| crystal | symmetry | system | method | calculated band gap [eV] | experiment |
|---|---|---|---|---|---|
| PbAg2Se2 | P-3m1 | - | HSE06 | 0.92 | - |
| CaZrTeO6 | P312 | - | HSE06 | 4.54 | - |
| Ca2HfZrO6 | C2/m | - | HSE06 | 4.67 | - |
| chalcostibite CuSbS2 | Pnma | -1.5% biaxial strain in the (001) plane | HSE06 | 1.69 | unstrained CuSbS2 (Pnma): band gap 1.4 eV (powder, diffuse reflectance) |
| CdHfO3 | R-3 | - | HSE06 | 4.59 | - |
| YPd2In | Fm-3m | - | BLYP | 0.00 | - |
| NaScS2 | R3m | on the lattice of NaAlS2 | HSE06 | 2.23 | - |
| MgBi2Te4 | R-3m | +1.2% shear strain between [0001] and [1-100] | DD-r2SCANH | 1.24 | - |
| AuCrS2 | R-3m | +2% biaxial strain in the (10-10) plane | HSE06 | 1.71 | - |
| cubic RbTaO3 | - | - | HLE17 | 2.19 | - |
| GaAl2B2Sb5 | Imm2 | - | r2SCAN | 0.25 | - |
| La3Ga | I4/mmm | - | BEEF-vdW | 0.00 | La3Ga (phase not stated): band gap 0 eV (a metal, no gap) |
| ScAl3N4 | P3m1 | - | PBEsol | 2.98 | - |
| Lu2AlInO6 | P21/c | - | r2SCAN0+SOC | 6.85 | - |
| Zn3STe2 | P63mc | - | LDA | 0.28 | - |
| CaAuAs | P63mc | - | EV93 | 0.00 | - |